First-principles data

Crystal & Symmetry & Case & Theory & Remark & Result & expt. \\
\hline
monoclinic HfGe2SiO8 & No. 6 & - & PBEsol & - & electron band mass 0.40 m_e & - \\
tetragonal NbTaC2 & No. 123 & - & PET-OMat-S (machine-learned potential) & without LO-TO splitting & highest phonon wavenumber at q = 0 (without LO–TO splitting) 573 cm-1 & - \\
tetragonal SiGe5N8 & No. 82 & -0.75% biaxial strain in the (001) plane & PBEsol & - & lattice parameter along the a axis 6.747 Å; cell parameter along the c axis 6.801 Å; crystallographic density Dx 5.399 g cm⁻³; ⟨dNN⟩ 1.812 Å; minimum first-shell distance around Ge 1.841 Å; maximum first-shell bond length around germanium 1.867 Å & - \\
trigonal WSSe & No. 164 & - & rev-vdW-DF2 & - & crystallographic density Dx 8.353 g cm⁻³; ⟨dNN⟩ 2.462 Å; lattice parameter along the a axis 3.239 Å; cell parameter along the c axis 12.90 Å; mean W-site bond distance (CN = 6) 2.482 Å & - \\
rhombohedral perovskite BiAlO3 & - & -3% biaxial strain in the (0001) plane, other dimensions held & PBEsol & - & ⟨dNN⟩ 1.951 Å; minimum first-shell distance around Al 1.851 Å; maximum first-shell bond length around aluminum 1.919 Å & - \\
rhombohedral Sb2Te3 & No. 166 & -1.5% biaxial strain in the (0001) plane & PBE+D3(BJ) & - & mean atomic volume 31 A^3/atom & unstrained Sb2Te3 (R-3m): volume = 31.97 Å³/atom (302 K, diffraction) \\
cubic MnZn & No. 221 & +1% biaxial strain in the (110) plane & r2SCAN & - & electronic density of states near the Fermi level (within about 0.2 eV) 0.461 states/eV per atom; ⟨vF⟩ 6.558 10⁵ m/s; spin polarization near the Fermi level -40.63 %; maximum atom-resolved spin moment 3.893 μB & unstrained Mn0.50Zn0.50 (alloy, β1, CsCl type, Pm-3m): ordered moment = 3.4 μB (for Mn, canted, total Mn moment, neutron diffraction) \\
VIrSi2 & Pmc21 & -3% biaxial strain in the (001) plane & PET-MAD-S 1.6 (machine-learned potential) & - & mean atomic volume 13 A^3/atom & - \\
hexagonal LiPbSi & No. 194 & - & LDA & doubtful & electronic density of states near the Fermi level (within about 0.2 eV) 0.369 states/eV per atom & - \\
AgCu2AuSn2 & I4mm & at 4.5 GPa & LDA & - & electronic density of states near the Fermi level (within about 0.2 eV) 0.300 states/eV per atom & - \\
orthorhombic CdZnF4 & No. 65 & - & GW (G0W0 from PBE) & - & calculated minimum direct band gap 6.111 eV & - \\
WC-type NbN & No. 187 & - & optB88-vdW & - & electronic density of states near the Fermi level (within about 0.2 eV) 0.124 states/eV per atom & - \\
trigonal PdNi2 & No. 164 & - & TPSS & - & electronic density of states near the Fermi level (within about 0.2 eV) 1.528 states/eV per atom; ⟨vF⟩ 2.679 10⁵ m/s; spin polarization near the Fermi level -77.07 %; maximum atom-resolved spin moment 0.769 μB & - \\
cubic NaSrLaTeO6 & No. 216 & - & r2SCAN & doubtful & orientationally averaged effective hole mass (harmonic average) 1.313 m_e & - \\
rhombohedral Sn2S3O12 & No. 148 & -2% biaxial strain in the (0001) plane & HSE06@PBE & - & calculated band gap 4.3 eV & - \\
rhombohedral Al2PAs & No. 160 & +3% uniaxial strain along [0001], other dimensions held & PBE & - & calculated band gap 1.4 eV & - \\
rhombohedral InAlO3 & No. 160 & - & LDA & doubtful: it includes the strain energy of another functional's geometry & E_form -2.2 eV/atom & - \\
NbTiSi4 & C2/m & -0.75% biaxial strain in the (001) plane & PET-OMat-S (machine-learned potential) & - & strain-induced change in total energy 1.142 meV/atom; average in-plane normal stress (+ tensile, − compressive) -1.653 GPa & - \\
Ba2HfZrO6 & P4/mmm & - & HSE06@PBE & - & calculated band gap 5.2 eV & - \\
trigonal Hf3Cr3CN5 & No. 156 & - & PET-OMat-S (machine-learned potential) & without LO-TO splitting & highest phonon wavenumber at q = 0 (without LO–TO splitting) 612 cm-1 & - \\
orthorhombic TaTi3Si4 & No. 47 & +2.4% biaxial strain in the (100) plane, other dimensions held & PBEsol & - & calculated band gap 0.0 eV & - \\
hexagonal SiO2 & No. 180 & +1% biaxial strain in the (11-20) plane & r2SCAN & - & εzz (z normal to the (11-20) plane) -1.025 % & - \\
orthorhombic TiMoSi4 & No. 38 & +2% biaxial strain in the (001) plane & PBE & - & maximum first-shell bond length around molybdenum 2.895 Å; εzz (z normal to the (001) plane) -3.057 % & - \\
tetragonal InCuO & No. 95 & - & MACE-MPA-0 (machine-learned potential) & - & mean atomic volume 18 A^3/atom & - \\